Crystal & Space group & System & Functional & Remark & Result & expt. \\
\hline
monoclinic CdZn2HgSSe3 & Cm, No. 8 & +1.5% equibiaxial strain in (001) & DFT-HSE06 & - & calculated Eg^dir 1.312 eV; E_strain 2.709 meV atom⁻¹; avg. in-plane stress (+ = tension) 1.142 GPa & - \\
SiO2 & P6322 & +2.25% shear strain between [11-20] and [1-100] & DFT-HSE06 & - & calculated band gap Eg 7.29 eV & unstrained SiO2 (amorphous, fused silica): band gap = 8.9 eV \\
tetragonal Sn2YIn & P4/mmm, No. 123 & - & DFT-PBEsol & - & c33 78.30 GPa; c44 30.57 GPa; Poisson's ratio (Hill) 0.341; vL (polycrystal) 3.586 km/s; aggregate shear-wave velocity VS 1.760 km/s; θD^el 202.2 K & - \\
V2MoSi & Ama2 & - & optB88-vdW & - & formation enthalpy -0.42 eV per atom & - \\
tetragonal CdCa2Sr & P4mm, No. 99 & - & DFT-r2SCAN & - & formation enthalpy -0.18 eV per atom & - \\
hexagonal Nb2ScB6 & P6/mmm, No. 191 & - & DFT-HSE06 & - & bulk elastic modulus 276 GPa & - \\
Ti2RuZn & P4/mmm & +2% uniaxial strain along [001] & DFT-r2SCAN & - & length of lattice vector a 3.069 angstrom; lattice constant c 6.342 angstrom; ρ_calc 7.287 g/cm3; average nearest-neighbour interatomic distance 2.670 angstrom; minimum distance from Zn to its nearest neighbors 2.725 angstrom; longest Zn–X distance (X = first-shell neighbor) 2.725 angstrom & - \\
orthorhombic AlSr & Cmcm, No. 63 & - & MS1 & doubtful: it relaxed to a cell whose proportions differ from the given one's by over 8% & atomic volume 33.5 Å^3/atom & - \\
orthorhombic Pt4IrCo5Gd2 & Immm, No. 71 & - & DFT-HSE06 & doubtful: the cell isn't fully relaxed & magnetic moment per atom 2.16 μB per atom & - \\
rhombohedral PdHf2N & R3m, No. 160 & - & BLYP & - & atomic volume 15.9 Å^3/atom & - \\
AlVO4 & F-43m & - & DFT-HSE06 & - & lowest zone-center optical phonon frequency (negative if imaginary) 24.57 cm-1 & - \\
Cs4RbCuO2Te & P4/mmm & - & MACE-MPA-0 (machine-learned potential) & - & c44 7.24 GPa; Poisson's ratio (Hill) 0.309; vL (polycrystal) 2.792 km/s; aggregate shear-wave velocity VS 1.468 km/s; θD^el 145.9 K & - \\
RbK4AgSb2 & R-3m & - & DFT-HSE06 & - & calculated band gap Eg 1.29 eV & - \\
tetragonal RhPt5Zr4Y2 & I4/mmm, No. 139 & - & DFT-r2SCAN & - & DOS near EF (about ±0.4 eV) 0.727 states/eV per atom; G_VRH 35.84 GPa; E_VRH 99.04 GPa; max. Γ phonon freq. (computed cell) 204.8 cm-1; Poisson's ratio (Hill) 0.382; vL (polycrystal) 4.041 km/s & - \\
tetragonal Sn8RhRu3 & P422, No. 89 & under biaxial strain of +2% in the (100) plane, other dimensions fixed & DFT-r2SCAN & - & DOS near EF (about ±0.4 eV) 0.550 states/eV per atom; E_strain 13.98 meV atom⁻¹; avg. in-plane stress (+ = tension) 5.394 GPa & - \\
cubic Mo2TaZr & Fm-3m, No. 225 & - & revTPSS & - & formation enthalpy -0.05 eV per atom & - \\
cubic ZnO & F-43m, No. 216 & [001] axis strained uniaxially by +3% & DFT-r2SCAN & - & calculated Eg^dir 1.075 eV & unstrained ZnO (zinc blende, F-43m): band gap = 3.27 eV \\
rhombohedral ZnRh2Ba2 & R-3m, No. 166 & under biaxial strain of -2.4% in the (0001) plane, other dimensions fixed & DFT-HSE06 & - & avg. in-plane stress (+ = tension) -3.656 GPa & - \\
Y2ZnIn & Fm-3m & +0.5% biaxial strain in the (110) plane & DFT-HSE06 & - & DOS near EF (about ±0.2 eV) 0.522 states/eV per atom; average electron speed at the Fermi level 4.641 10⁵ m/s; E_strain 0.484 meV atom⁻¹; avg. in-plane stress (+ = tension) 0.654 GPa & - \\
orthorhombic Pd2PtZr & Cmcm, No. 63 & - & SOGGA & - & formation enthalpy -0.92 eV per atom & - \\
La2NiP2 & I4/mmm & -1.5% biaxial strain in the (100) plane & CHGNet 0.3.0 (machine-learned potential) & - & atomic volume 24.6 Å^3/atom & - \\
monoclinic Au2N2C2SO & Pm, No. 6 & +3% equibiaxial strain in (001) & rVV10 & without LO-TO splitting & highest phonon wavenumber at q = 0 (without LO–TO splitting) 2156 cm-1 & - \\
triclinic V2O5 & P-1, No. 2 & [100] axis strained uniaxially by -1% & HSE06+D3(BJ) & - & calculated Eg^dir 3.602 eV; E_strain 0.141 meV atom⁻¹; σ (uniaxial, tension positive) -0.339 GPa & unstrained V2O5 (Pmmn): smallest direct gap = 2.3 eV (powder, diffuse reflectance) \\
tetragonal Cu4PtRuMg2 & I4/mmm, No. 139 & - & SevenNet-l3i5 (machine-learned potential) & - & atomic volume 14.0 Å^3/atom & - \\
rhombohedral BeRb4As2 & R-3m, No. 166 & - & DFT-HSE06 & - & calculated Eg^dir 1.490 eV & - \\
VGaF6 & R-3 & - & HSE12s & - & magnetic moment per atom 0.25 μB per atom & - \\
Sc2ZrPt3 & Immm & - & DFT-PBEsol & - & DOS near EF (about ±0.2 eV) 0.522 states/eV per atom; G_VRH 47.42 GPa; E_VRH 128.9 GPa; Poisson's ratio (Hill) 0.359; vL (polycrystal) 4.321 km/s; aggregate shear-wave velocity VS 2.027 km/s & - \\
trigonal Al3N2P & P31m, No. 157 & - & DFT-PBEsol & - & conduction-band effective mass 0.24 m₀ & - \\
orthorhombic Mo3Nb2Ti & Cmm2, No. 35 & - & DFT-HSE06 & - & bulk elastic modulus 207 GPa & - \\
orthorhombic SiTe2 & Ibam, No. 72 & -1.5% equibiaxial strain in (001) & r2SCANh & - & calculated band gap Eg 0.76 eV & - \\
MgAgPtZn & F-43m & - & rMS-RPBEl & - & atomic volume 15.7 Å^3/atom & - \\
wurtzite MgSe & - & +3.6% equibiaxial strain in (11-20) & DFT-r2SCAN & - & calculated band gap Eg 2.96 eV & unstrained MgSe (zincblende, F-43m): band gap = 4.0 eV \\